First-principles data

Q: What does PBEsol give for BeCd₃Te₄ (I-42m) (+2.25% shear strain between [100] and [001])?
A: The computed Eg (direct) is 1.157 eV.

Q: What does B1WC give for SiC (P3m1) (+1% uniaxial strain along [1-100])?
A: The computed Eg (direct) is 3.863 eV and the median energy of optical excitations is 8.604 eV.
Experiment gives unstrained SiC (3C, F-43m) a smallest direct gap of 5.8 eV (X5v-X1c critical point transition, assigned with band calculation, reflectivity).

Task: estimate the HSE06+D3 result for C₃H₉ClSn (P2₁/m) (at 2 GPa).
Answer: computed Eg (direct) 6.271 eV

Q: What does LDA (VWN) give for MoTe₂ (P-6m2)?
A: The computed Eg (direct) is 1.010 eV.
In the lab, MoTe2 (P63/mmc) shows a smallest direct gap of 1.06 eV (roughly, as the A exciton's energy, at an unstated temperature, by spectroscopic ellipsometry, on exfoliated multilayer flakes).

Q: What does rev-vdW-DF2 give for RuO₄ (C2/c) (at 1 GPa)?
A: The computed Eg (direct) is 2.334 eV.

Q: What does HSE06 give for hexagonal La2O3 (P-3m1) (+3.6% shear strain between [11-20] and [1-100])?
A: The computed Eg (direct) is 5.444 eV, the E(ε) − E(0) is 2.921 meV per atom and the shear stress σs is 1.578 GPa.
In the lab, La2O3 (C-form, Ia-3) shows an optical gap of 5.6 eV (film, onset of strong absorption, UV absorption edge).

Q: What does DD-r2SCANH give for PtS₂ (R-3m) (at 8 GPa)?
A: The computed Eg (direct) is 1.564 eV.

Task: estimate the mBJ result for Rb₂PdH₆ (Fm-3m) (+0.5% biaxial strain in the (001) plane).
Answer: computed Eg (direct) 5.037 eV

Q: What does r2SCAN give for AgAlSe₂O₈ (C2/m) (at 6 GPa)?
A: The computed Eg (direct) is 2.076 eV.

Q: What does HSE06 give for Bi₂LaInO₆ (R3)?
A: The computed Eg (direct) is 4.275 eV and the median energy of optical excitations is 8.084 eV.

Q: What does HSE06+D3(BJ) give for C4H11NO2 (P21/c) (at 4.5 GPa)?
A: The computed Eg (direct) is 7.145 eV and the orientationally averaged effective hole mass (harmonic average) is 1.379 m0.

Task: estimate the HSE06 result for Hg3BeS4 (Amm2).
Answer: computed Eg (direct) 1.206 eV

Q: What does HSE06 give for PbGe4SiN8 (I-4) (-0.8% uniaxial strain along [001])?
A: The computed Eg (direct) is 2.861 eV, the E(ε) − E(0) is 0.390 meV per atom and the applied uniaxial stress (σ > 0 for tension) is -1.284 GPa.

Q: What does HSE06+D3(BJ) give for C12H8AuN5O3 (C2) (-0.75% biaxial strain in the (001) plane)?
A: The computed Eg (direct) is 2.405 eV and the orientationally averaged effective hole mass (harmonic average) is 1.742 m0.

Q: What does PBEsol give for Sr₄N₂HCl (R-3m)?
A: The computed Eg (direct) is 1.854 eV.

Task: estimate the r2SCAN result for Ge₃SbO₄F₃ (P1).
Answer: computed Eg (direct) 3.022 eV

Task: estimate the r2SCAN+D3(BJ) result for AgAuAl₂O₄ (C2).
Answer: computed Eg (direct) 2.068 eV

Q: What does HISS give for C₂₀H₈Cl₄N₂ (P2₁/c) (at 1 GPa)?
A: The computed Eg (direct) is 0.992 eV.

Q: What does PBEsol give for Ca₃Ti₂O₇ (Cmc2₁) (at 10 GPa)?
A: The computed Eg (direct) is 2.620 eV.
Measurements on Ca3Ti2O7 (Cmc21) at ambient pressure find a band gap of 3.94 eV (single crystal, 300 K, optical absorption).

Q: What does HSE06+D3 give for Te₂O₂SeS (Pm) (-1% biaxial strain in the (001) plane)?
A: The computed Eg (direct) is 2.545 eV and the median energy of optical excitations is 5.263 eV.

Q: What does HSEsol give for AlN (+4.5% shear strain between [1-100] and [11-20])?
A: The computed Eg (direct) is 5.560 eV.
In the lab, unstrained AlN (2H, P63mc) shows a band gap of 6.2 eV (300 K).

Task: estimate the r2SCAN+rVV10 result for LiRhSe2 (P-3m1) (at 8 GPa).
Answer: computed Eg (direct) 0.819 eV

Task: estimate the HSE06 result for Lu₂O₃ (Cmcm) (-2% biaxial strain in the (010) plane).
Answer: computed Eg (direct) 4.212 eV and median energy of optical excitations 11.07 eV
In experiments on unstrained Lu2O3 (Ia-3), the band gap is 5.5 eV (optical edge).

Q: What does B3LYP give for InN (F-43m) (at 15 GPa)?
A: The computed Eg (direct) is 1.163 eV.
Experimentally, InN (zincblende, F-43m) at ambient pressure has a band gap of 0.61 eV (direct).